At the GGA-PBE level, Y4CrGa12 in Im-3m shows an atomic volume of 19.0 Å3/atom.
At the PBE+D2 level, NiPd2In in F-43m (at 6 gigapascals) shows an atomic volume of 14.7 Å3/atom.
At the GGA-PBEsol level, SiCO4 in P2 (-1.2% (010) biaxial strain) shows an atomic volume of 9.4 Å3/atom.
At the GGA-PBE level, Ti2CrB2 in P4/mbm shows an atomic volume of 10.7 Å3/atom.
According to PBEsol+D4+SOC, Ca4Bi2O in I4/mmm has an atomic volume of 25.3 Å3/atom.
According to LDA, WMoO6 in Cmcm (-3% biaxial strain in the (001) plane) has an atomic volume of 12.9 Å3/atom.
At the SevenNet-0 (machine-learned potential) level, LaYSc2O6 in R32 shows an atomic volume of 13.2 Å3/atom.
At the PBEsol+D3 level, ordered Ga0.25Al0.75N in P-43m (at 12 gigapascals) shows an atomic volume of 10.1 Å3/atom.
According to EAM (force field), CuZr in Pm-3m (-1% (111) biaxial strain) has an atomic volume of 16.5 Å3/atom.
In experiments on unstrained Na3Sb (P63/mmc), the volume is 29.48 Å³/atom (diffraction). At the r²SCAN level, sodium antimonide (Na3Sb) in Pmm2 (+0.8% axial strain in the [010] direction) shows an atomic volume of 28.4 Å3/atom.
According to r²SCAN, Ag3SBr in R32 has an atomic volume of 22.9 Å3/atom.
According to PET-MAD-S 1.6 (machine-learned potential), ordered Ga0.5Al0.5As in P3m1 has an atomic volume of 22.9 Å3/atom.
When NaSbO3 (R-3) is measured, the volume is 12.92 Å³/atom (diffraction). At the PET-OMat-S (machine-learned potential) level, ilmenite sodium antimonate shows an atomic volume of 13.6 Å3/atom.
At the PET-OMat-S (machine-learned potential) level, ordered NiSi0.25Ge0.75 in Pmn21 shows an atomic volume of 13.3 Å3/atom.
At the GFN1-xTB (tight binding) level, Sn2GeSi7 in R3m (-1.5% biaxial strain in the (0001) plane) shows an atomic volume of 23.6 Å3/atom.
At the vdW-DF-cx level, MgLu2In in Fm-3m shows an atomic volume of 24.0 Å3/atom.
At the PBE+D3(BJ) level, ordered HfS1.5Se0.5 in P3m1 (at 2 gigapascals) shows an atomic volume of 21.2 Å3/atom.
According to GGA-PBEsol, ordered Cd0.5Zn0.5O in R-3m has an atomic volume of 11.2 Å3/atom.
According to PBE+D3(BJ), SnReS3Se in P3m1 (+0.75% biaxial strain in the (0001) plane) has an atomic volume of 20.5 Å3/atom.
In the lab, NbN (P-6m2) shows a volume of 10.44 Å³/atom (diffraction). According to LDA, WC-type niobium nitride has an atomic volume of 10.5 Å3/atom.
At the LAK level, LuNbO4 in P-4m2 shows an atomic volume of 11.7 Å3/atom.
Experimentally, unstrained LaIr2 (Fd-3m) has a volume of 18.92 Å³/atom (diffraction). At the GGA-PBEsol level, cubic Laves phase LaIr2 (-1.2% axial strain in the [110] direction) shows an atomic volume of 18.5 Å3/atom.
According to PET-OMat-S (machine-learned potential), CdCo4O5 in Cm has an atomic volume of 13.1 Å3/atom.
As measured, MgS (Fm-3m) has a volume of 17.61 Å³/atom (diffraction). At the LDA level, MgS in F-43m shows an atomic volume of 21.9 Å3/atom.
According to PBE+D3(BJ), B8N6PAs in Pmm2 (at 3 gigapascals) has an atomic volume of 9.9 Å3/atom.
At the GGA-PBEsol level, Zr4Cu4HgGe in Cmmm (+1% (010) biaxial strain) shows an atomic volume of 16.9 Å3/atom.
At the PBE+D3 level, BiSb3SeTe5 in Cm (-3% (100) biaxial strain) shows an atomic volume of 31.8 Å3/atom.
According to GGA-PBE, Cd2MgZnS2Se2 in Fmm2 (-0.8% uniaxial strain along [010]) has an atomic volume of 25.5 Å3/atom.
According to GGA-PBEsol, L11 NiCu in R-3m has an atomic volume of 10.7 Å3/atom.
At the SevenNet-l3i5 (machine-learned potential) level, Ba2SrTi3O9 in Cm (+1.5% biaxial strain in the (001) plane) shows an atomic volume of 13.4 Å3/atom.
According to SevenNet-l3i5 (machine-learned potential), niobium phosphide (NbP) in I41md has an atomic volume of 16.1 Å3/atom.
According to r²SCAN, Ba3HfSn2O9 in P4/mmm has an atomic volume of 14.3 Å3/atom.